Calculations on CaLaSe2 (P4/mmm) (+1.5% biaxial strain in the (001) plane, other dimensions held) with HSEsol+SOC yield a density of states within about 0.2 eV of the Fermi energy of 0.255 states/eV per atom, an average band velocity magnitude at EF of 8.848 10⁵ m/s, a strain energy of 6.645 meV/atom and an average in-plane normal stress (+ tensile, − compressive) of 2.550 GPa.
With PET-OMat-S (machine-learned potential), we obtain for Bi2La8Te4SeS (No. 12) a bulk modulus K of 55 GPa.
With r2SCAN, we obtain for BeCu2GeS4 (I-4) a mean atomic volume of 17.1 Å3/atom.
With HSE06+D3, we obtain for carbon disulphide (No. 64) ((001)-plane biaxial strain: -1.6%) a calculated minimum vertical band gap of 4.289 eV and a median of the energy distribution of optical transitions of 5.288 eV.
Calculations on Cr8Ru intermetallic (No. 139) ((001)-plane biaxial strain: +3%) with r2SCAN yield a lattice constant a of 8.806 Å, a c of 2.793 Å, a ρ of 7.929 g/cc, a ⟨dNN⟩ of 2.439 Å, a minimum first-shell distance around Ru of 2.572 Å and a d_max from Ru to its first coordination shell of 2.954 Å.
With PET-MAD-S 1.6 (machine-learned potential), we obtain for Pd3Si4 (R-3m) (+1.2% biaxial strain in the (0001) plane) a strain energy of 2.716 meV/atom and an average in-plane normal stress (+ tensile, − compressive) of 2.216 GPa.
With r2SCAN, we obtain for Sc3BN4 (No. 187) (remark: doubtful) a ρ of 3.353 g/cc and a c of 8.198 Å.
Calculations on potassium silver zinc oxide (KAgZnO2) (No. 12) with r2SCAN yield a CBM effective mass of 0.32 m0.
Calculations on C4H10N2O4 (P212121) (at 4 GPa) with r2SCAN+D3(BJ) yield a calculated bandgap of 5.27 eV. In the lab, C4H10N2O4 (P212121) at ambient pressure shows an optical gap of 5.1 eV (single crystal, UV-vis absorbance and diffuse reflectance edge).
Calculations on nickel germanide (Ni5Ge) (No. 12) with PBEsol yield a density of states within about 0.2 eV of the Fermi energy of 1.327 states/eV per atom, a spin polarisation of the electronic states near the Fermi level of -19.23 % and a maximum atom-resolved spin moment of 0.146 μB.
With HSE06, we obtain for Cu2SiS4 (No. 121) a calculated bandgap of 0.00 eV.
Calculations on indium gallium aluminum nitride (InGa3Al4N8) (No. 156) (+2.25% axial strain in the [0001] direction) with PBEsol yield a hole effective mass (harmonic mean over directions) of 0.727 m0, a strain energy of 5.872 meV/atom and a uniaxial tensile stress (negative in compression) of 7.504 GPa.
With SevenNet-0 (machine-learned potential), we obtain for calcium tantalum iridium silicide (Ca2TaIr4Si3) (No. 115) (remark: without LO-TO splitting) a maximum zone-center phonon frequency (no LO-TO splitting) of 374 1/cm.
With PBEsol, we obtain for MnIr2Ge (Fm-3m) a magnetic moment per atom of 1.24 μB per atom.
Calculations on Al2Ta4CN (No. 162) with PBEsol yield a heat of formation of -0.65 eV/atom.
Calculations on MgSbSe3 (No. 148) with r2SCAN+D3(BJ) yield a heat of formation of -0.60 eV/atom.
Calculations on CsCl-type TiNi (at a pressure of 16 GPa) with HSE06 yield a mean atomic volume of 12.2 Å3/atom. Experiment gives TiNi (P21/m) at ambient pressure a volume of 13.70 Å³/atom (diffraction).
Calculations on V4AlGa (Cmmm) with r2SCAN yield a calculated bandgap of 0.00 eV.
With PBEsol, we obtain for TlCu7O4 (C2/m) a mean atomic volume of 14.1 Å3/atom.
With rVV10, we obtain for Ge8H19AlCl2N2 (P21) (remark: doubtful) a hole effective mass (harmonic mean over directions) of 2.013 m0.
With rev-vdW-DF2, we obtain for MnN2Se2 (No. 164) ((0001)-plane biaxial strain: -3%) a magnetic moment per atom of 0.51 μB per atom.
With PET-MAD-S 1.6 (machine-learned potential), we obtain for rubidium silver gold hydride (Rb2AgAuH6) (No. 139) (remark: without LO-TO splitting) a maximum zone-center phonon frequency (no LO-TO splitting) of 1900 1/cm.
With HSE12s, we obtain for K3Rb3H4F2 (C2) a calculated bandgap of 4.59 eV.
Calculations on Pt2TaS2Se4 (No. 156) (-1% axial strain in the [11-20] direction) with rev-vdW-DF2 yield a mean atomic volume of 21.1 Å3/atom.